WC gives wurtzite CdO (P63mc) (started as Cmc21) an energy relative to the wurtzite structure of 0.000 meV/atom. DFT-r2SCAN gives KMgCuSe2 (P2/c) (remark: without LO-TO splitting) a highest zone-center phonon of 329 cm⁻¹. mBJ predicts that ordered ZnS0.8Se0.2 (I-4) has a hole mass (harmonic mean over directions) of 0.523 m_e. HSE06+D3(BJ) predicts that zinc silicon nitride (ZnSiN2) (R3m) (-1.5% isotropic strain within the (10-10) plane) has a calculated band gap of 2.08 eV. DFT (LDA) predicts that TiNiGe (Pnma) has a volume of 13.1 Å³ per atom. vdW-DF2 gives WMoN (P4/nmm) a density of states within about 0.2 eV of the Fermi level of 0.483 states/eV per atom. DFT-r2SCAN gives barium orthosilicate (Ba2SiO4) (I4/mmm) (remark: doubtful: two programs disagree under PBEsol) a lowest optical phonon at the zone centre (negative if imaginary) of -264.2 cm⁻¹. DFT-r2SCAN predicts that BaPdGa (P4/nmm) has a calculated band gap of 0.00 eV. DFT-HSE06 gives Rb2MoOBr5 (I4mm) a calculated band gap of 2.46 eV. MS1 predicts that YCuS2 (P-421m) (remark: doubtful) has a hole mass (harmonic mean over directions) of 1.137 m_e. rVV10 predicts that Zr3PtS3Se5 (P3m1) has a volume of 23.9 Å³ per atom. DFT-PBEsol predicts that NbV2Au3 (P4/mmm) has a phonon-limited resistivity at 300 K of 22.8 μΩ cm. Measurements on InTe (Fm-3m) find a volume of 29.22 Å³/atom (diffraction). DFT-HSE06 gives rock-salt indium monotelluride a volume of 30.1 Å³ per atom. DFT-PBEsol predicts that Zr2NbAg (P4/mmm) has an elastic Debye temperature of 260.0 K. DFT-PBEsol predicts that ordered TiPtNiIn0.5Al0.5 (P-4m2) has a volume of 14.5 Å³ per atom. DD-RSH-CAM gives NaAgGa2S4 (I-4) a calculated smallest direct gap of 3.611 eV. As measured, Au3In (Pmmn) has a volume of 17.98 Å³/atom (diffraction). PET-MAD-S 1.6 (machine-learned potential) predicts that Au3In (P63/mmc) has a volume of 18.6 Å³ per atom. DFT-r2SCAN predicts that Zn3Al (P-1) has a calculated band gap of 0.00 eV. rVV10 predicts that In3Ga2AlAs6 (Pmm2) (remark: doubtful: it includes the strain energy of another functional's geometry) has a formation energy of -0.25 eV per atom. DFT-HSE06 gives SrPbFeBiO6 (F-43m) (remark: not the ground state; doubtful) a volume of 13.3 Å³ per atom. PET-OMAD-S (machine-learned potential) gives LiAlTe2 (I-42d) a volume of 29.4 Å³ per atom. HSE06+D3 gives CuNCO (Cmcm) a volume of 13.2 Å³ per atom. DFT (LDA) predicts that Hf2S2SeTe (P3m1) has a density of states within about 0.2 eV of the Fermi level of 0.234 states/eV per atom. optB88-vdW predicts that zinc hexafluorotitanate (ZnTiF6) (R-3) has a calculated band gap of 4.17 eV.